Calculated properties

Compound & Symmetry & System & Functional & Result & experiment \\
\hline
YNiIn2 & Cmcm & - & r²SCAN & a 4.304 Å; cell parameter along the b axis 10.46 Å; cell length c 7.316 Å; mass density 7.605 g cm⁻³; average nearest-neighbor distance 2.723 Å; shortest interatomic contact 2.649 Å & a = 4.315, b = 10.42, c = 7.3 Å (diffraction, on the paper's own axes) \\
Ru3CoNi2Al6 & #38 & silver incorporated on the ruthenium sublattice (next to 8 Al, 2 Co, 1 Ni and 3 Ru), 1/6 substitution & r²SCAN & a 2.966 Å; cell parameter along the b axis 5.959 Å; cell length c 17.21 Å; average distance from the impurity site to the 14 nearest atoms 2.767 Å; atomic volume change ΔΩ/Ω0 1.390 % & - \\
double perovskite Sr2YSbO6 & - & chlorine incorporated on the oxygen sublattice (site 3 of 3), 1/24 substitution & HSE & a 5.872 Å; cell parameter along the b axis 5.988 Å; cell length c 10.13 Å; average distance from the impurity site to the 2 nearest atoms 2.538 Å; atomic volume change ΔΩ/Ω0 3.859 % & - \\
Mo3S5Se & #156 & nitrogen incorporated on the sulfur sublattice (site 2 of 5), 1/20 substitution & r2SCAN+rVV10 & a 3.188 Å; cell length c 18.59 Å; average distance from the impurity site to the 3 nearest atoms 2.003 Å; atomic volume change ΔΩ/Ω0 -1.419 % & - \\
HfNH & #216 & arsenic incorporated on the nitrogen sublattice, 12.5% As-doped & HSE & a 5.074 Å; average distance from the impurity site to the 4 nearest atoms 2.419 Å; atomic volume change ΔΩ/Ω0 8.997 % & - \\
ScCu4ZnAl2 & #123 & silicon incorporated on the aluminum sublattice (8-fold site), 1/8 substitution & r²SCAN & a 4.183 Å; cell length c 6.290 Å; average distance from the impurity site to the 8 nearest atoms 2.498 Å; atomic volume change ΔΩ/Ω0 -0.491 % & - \\
Hf2MoPd & #123 & tungsten incorporated on the molybdenum sublattice, 1/8 substitution & r²SCAN & a 3.323 Å; cell length c 6.546 Å; average distance from the impurity site to the 8 nearest atoms 2.836 Å; atomic volume change ΔΩ/Ω0 0.073 % & - \\
AuIn & P63/mmc & Pb substituting for In, 1 in 16 & r²SCAN & a 4.296 Å; cell length c 5.637 Å; average distance from the impurity site to the 6 nearest atoms 2.927 Å; atomic volume change ΔΩ/Ω0 0.710 % & - \\